First-principles data

Q: What does HSE12s give for a (11-20)-oriented HgSTe3Zn3 surface (P3m1) (10.6 Å film)?
A: The computed band gap is 1.94 eV.

Q: What does HSE06 hybrid DFT give for α-vanadium(V) oxide (remark: doubtful: it relaxed to a cell whose proportions differ from the given one's by over 8%)?
A: The computed band gap is 3.73 eV.
When it is measured, the optical gap is 2.31 eV (powder, diffuse reflectance).

Q: What does HSE12s give for a (001)-oriented NiTi3 surface (Cmcm) (4.1 Å film)?
A: The computed band gap is 0.00 eV.

Task: estimate the r2SCAN meta-GGA result for a (010)-oriented C6Nb2Sc3Ta surface (C2/m) (4.8 Å film).
Answer: computed band gap 0.00 eV

Q: What does DFT (PBEsol) give for Mo2Nb (I4/mmm)?
A: The computed band gap is 0.00 eV.

Task: estimate the HSE03 result for a thin (001)-oriented layer of MgRu6V5 (about 13 Å thick ({110} on the underlying cubic axes)).
Answer: computed band gap 0.00 eV

Task: estimate the vdW-DF3-opt2 result for GeSiTiZr (Pm).
Answer: computed band gap 0.00 eV

Q: What does HSE12s give for a thin (001)-oriented layer of Nb3Ti3Zr (about 15 Å thick (on the ordered crystal's own axes))?
A: The computed band gap is 0.00 eV.

Q: What does HSE03 give for a (11-20)-oriented Cd3MgS2Se2 surface (R3m) (8.4 Å film)?
A: The computed band gap is 2.48 eV.

Task: estimate the HSE06 hybrid DFT result for a (11-20)-oriented Cd3MgSeTe3 surface (P3m1) (4.5 Å film).
Answer: computed band gap 3.16 eV

Q: What does SCAN give for langasite-type Ga5La3O14Sn?
A: The computed band gap is 4.02 eV.
Measurements on it find a band gap of 4.6 eV (UV-vis absorption edge).

Q: What does HISS give for the (10-10) surface of Nb4V2Mo3 (P-3m1) (3.9 Å film)?
A: The computed band gap is 0.00 eV.

Task: estimate the sX-LDA result for a nanosheet of Ge2H3Si10 (with Cl for the outermost H).
Answer: computed band gap 0.84 eV

Task: estimate the HSE12 result for a (11-20)-oriented BeCd3S2Te2 surface (R3m) (4.2 Å film).
Answer: computed band gap 3.46 eV

Task: estimate the r2SCAN+rVV10 result for a (100)-oriented AgAlCu2 surface (Pmmn) (6.4 Å film).
Answer: computed band gap 0.00 eV

Task: estimate the HSE06 hybrid DFT result for a (101)-oriented B2Fe3 surface (P4/mbm) (3.8 Å film).
Answer: computed band gap 0.00 eV

Q: What does HSE06 hybrid DFT give for AgCu2AsSe4 (Fmm2) (remark: doubtful)?
A: The computed band gap is 0.60 eV.

Task: estimate the HSE06 hybrid DFT result for SrCuInS3 (Cmcm).
Answer: computed band gap 1.61 eV

Q: What does HSE06 hybrid DFT give for a (100)-oriented Ge2Nb3 surface (P4/mbm) (3.4 Å film)?
A: The computed band gap is 0.00 eV.

Task: estimate the HSE06+D3(BJ) result for a nanosheet of indium(III) sulfide (Pbam) (2 layers).
Answer: computed band gap 2.51 eV
As measured, bulk In2S3 (I41/amd) has a band gap of 2.1 eV.

Q: What does HSE06 hybrid DFT give for Bi2Ge2Se5 (P-3m1)?
A: The computed band gap is 0.80 eV.

Task: estimate the DFT (PBEsol) result for a (110)-oriented AsIn2N surface (Pmc21) (13.5 Å film).
Answer: computed band gap 0.35 eV

Q: What does AM05 give for GePdSe (Pca21)?
A: The computed band gap is 0.00 eV.

Task: estimate the HISS result for a (101)-oriented Ga2MoNb2 surface (P4/mbm) (7.8 Å film).
Answer: computed band gap 0.00 eV